Computed values

formula & symmetry & case & functional & theoretical energy band gap [eV] & lab value \\
\hline
Nb4SiW & No. 124 & - & DFT-PBE & 0.0 & - \\
GeO8Si3 & No. 65 & - & GW (G₀W₀@PBEsol) & 6.5 & - \\
AlGa3N8Sc4 & No. 6 & - & DFT (LDA) & 2.6 & - \\
Al2In2O3S3 & No. 146 & - & RPBE & 0.0 & - \\
C2Hf3N4Nb3 & No. 12 & C2/m atomic arrangement with 33% mixed pairs & revTPSS & 0.0 & - \\
barium indium niobate & No. 123 & 12 GPa & PBE+rVV10L & 0.0 & - \\
HgMgS2 & P3m1 & - & PBE0@PBE & 2.4 & - \\
Sc2BiSbSe4Te2 & - & sheet, -1% biaxial strain in its plane & WC & 1.3 & - \\
MoTe2 & Pa-3 & - & rev-vdW-DF2 & 0.0 & MoTe2 (2H, P63/mmc): band gap = 0.88 eV (300 K, infrared measurement at ambient conditions) \\
AgInSe4Zn2 & No. 6 & -1.2% biaxial strain parallel to (001) & DFT (LDA) & 0.0 & - \\
Ga4Se7Sn & No. 7 & [001] axis strained uniaxially by +1% & HSE06@PBE & 2.5 & unstrained Ga4Se7Sn (monoclinic, Pc): band gap = 2.55 eV (single crystal) \\
thallium bromide & No. 225 & keeping the TlI lattice & DFT-HSE06 & 3.3 & unstrained TlBr (CsCl structure, Pm-3m): band gap = 2.66 eV (4.2 K, indirect, X6+ to R6-) \\
Ga2Ni2ScTa & No. 26 & - & DFT-PBEsol & 0.0 & - \\
cubic CsPbCl3 & Pm-3m & - & HSE06@PBE & 2.8 & - \\
GeO4Si & No. 216 & - & HSE06@PBE & 6.0 & - \\
zinc oxide & No. 194 & - & DFT (LDA) & 0.7 & ZnO (hexagonal): band gap = 3.3 eV (298 K, direct, approximate) \\